{"compound": "BiSb3S6", "space_group": "R3m, no. 160", "method": "r²SCAN+rVV10", "E_f [eV atom⁻¹]": -0.28}
{"compound": "Zn2Sr2As3", "space_group": "C2/m, no. 12", "method": "DFT-r2SCAN", "shear modulus G [GPa]": 37, "Young's modulus [GPa]": 90}
{"compound": "Ga4CdSb4Te", "space_group": "R3m, no. 160", "method": "DFT-r2SCAN", "E_f [eV atom⁻¹]": -0.28}
{"compound": "Sn4Se3S", "space_group": "Pmn21", "system": "(110) surface", "method": "DFT-r2SCAN", "surface energy γ [J/m2]": 0.13}
{"compound": "BaAgO2", "space_group": "P4/mmm", "system": "neutral O vacancy", "method": "DFT-r2SCAN", "vacancy-induced Δμ_tot [μB]": 0.00}
{"compound": "SnZn2GeAs4", "space_group": "I-4, no. 82", "method": "the study of doping limits (r²SCAN, against HSE06's band edges)", "CBM energy minus n-type Fermi-level pinning energy [eV]": -0.13, "p-type doping limit above the VBM [eV]": -0.28, "lower of the two doping limits, each measured into the gap from its band edge [eV]": -0.28}
{"compound": "Bi2Ba2O5", "space_group": "P21/c, no. 14", "method": "DFT-r2SCAN", "splitting between the lowest and next conduction bands at the conduction band minimum [eV]": 1.11, "closest approach in energy of the top valence band to the next lower band around the VBM [eV]": 0.03, "smallest principal effective mass of holes [m₀]": 1.45, "largest principal effective mass of holes [m₀]": 2.18, "absolute VBM offset between spin channels [eV]": 0.00, "splitting between the top two valence bands at the VBM [eV]": 0.15}
{"compound": "TaInSr2O6", "space_group": "I4/m, no. 87", "method": "DFT-HSE06", "calculated bandgap energy [eV]": 5.92, "measured": "TaInSr2O6 (P21/c): band gap = 3.84 eV (powder, diffuse reflectance)"}
{"compound": "SnTi2CaO6", "space_group": "Pmn21, no. 31", "method": "DFT-r2SCAN", "cell volume per atom [Å^3/atom]": 11.9}
{"compound": "InSr2N", "space_group": "Cmcm, no. 63", "system": "neutral N vacancy (VN)", "method": "DFT-r2SCAN", "vacancy-induced Δμ_tot [μB]": 0.00}
{"compound": "TiPbO4(101) surface", "space_group": "I41md, no. 109", "method": "DFT-r2SCAN", "surface energy γ [J/m2]": 0.84}
{"compound": "Hf3ZrO8", "space_group": "P1", "method": "r²SCAN+rVV10", "crystallographic density Dx [g/cm^3]": 9.41, "decomposition energy (negative if stable) [meV per atom]": 14, "atomization energy per atom [eV atom⁻¹]": 7.90}
{"compound": "LaAsP4", "space_group": "P21/m, no. 11", "method": "DFT-r2SCAN", "net magnetization [μB/atom]": 0.00}
{"compound": "Zr3HfN2", "space_group": "Amm2, no. 38", "method": "r²SCAN+rVV10", "E_f [eV atom⁻¹]": -1.43}
{"compound": "NiCa2TeO6", "space_group": "P21/c, no. 14", "method": "r²SCAN+U+rVV10", "cell volume per atom [Å^3/atom]": 11.5}
{"compound": "RhCd7Hg8Te8Se8", "space_group": "P1, no. 1", "method": "r²SCAN+rVV10", "net magnetization [μB/atom]": 0.00}
{"compound": "AlCsS3", "space_group": "P21/c, no. 14", "method": "r²SCAN+rVV10", "bulk modulus B0 [GPa]": 17}
{"compound": "Ga7SbSe20", "space_group": "Cm", "method": "rev-vdW-DF2", "calculated bandgap energy [eV]": 0.96}
{"compound": "MgCdSi2P4", "space_group": "I-4", "system": "interstitial C", "method": "r²SCAN, against HSE06's band edges", "donor level below the CBM [eV]": 1.03, "acceptor transition level relative to the valence band maximum [eV]": 1.51, "depth ΔE of the deepest defect level from the closer of Ec and Ev [eV]": 1.03}
{"compound": "Ni7Na2O14", "space_group": "P-1, no. 2", "method": "r²SCANh", "maximum local magnetic moment [μB]": 0.87, "saturation magnetization [T]": 0.00, "min(E_non-FM) − EFM [meV per magnetic atom]": -3}
{"compound": "In31CrTe16S32", "space_group": "Cm", "method": "r²SCAN+rVV10", "crystallographic density Dx [g/cm^3]": 4.52, "decomposition energy (negative if stable) [meV per atom]": 55, "atomization energy per atom [eV atom⁻¹]": 3.41}
{"compound": "AuK5As2", "space_group": "P63/mmc, no. 194", "method": "DFT-HSE06", "calculated bandgap energy [eV]": 1.06}
{"compound": "monoclinic HfO2", "system": "no spin", "method": "r²SCAN+rVV10", "E_f [eV atom⁻¹]": -3.86, "measured": "HfO2 (P21/c): formation enthalpy = -1145 kJ/mol (298 K, Barin thermochemical tables)"}
{"compound": "MoTa2O6", "space_group": "P-31m, no. 162", "method": "r²SCAN+U", "E_f [eV atom⁻¹]": -2.73}